DFT results

A (10-10) slab of hexagonal Sc2S (space group No. 194) (14.8 Å thin film) was studied in HSEsol, where its calculated electronic band gap equals 0.00 eV. In experiments on LiScAs2O7 (C2), a = 6.79, b = 8.532, c = 4.845 Å (single crystal, 293 K, single-crystal X-ray diffraction, on the paper's own axes). Within r2SCAN meta-GGA, LiScAs2O7 (space group C2) is found to have a lattice parameter a of 6.792 Å, a cell length b of 8.558 Å and a unit cell dimension c of 4.857 Å. Within DFT (PBEsol), a (100) film of LaRhPdP2 (approximately 8 Å thick, indexed in the unit cell of the ordered structure) is found to have a density of states within about 0.2 eV of the Fermi energy of 0.619 states/eV per atom. A W-for-Cr substitution (W_{Cr}) in rhombohedral Mo7Cr (space group No. 166) (1 out of 4) was studied in HSE06 hybrid DFT, where its density of states within about 0.4 eV of the Fermi energy equals 0.472 states/eV per atom.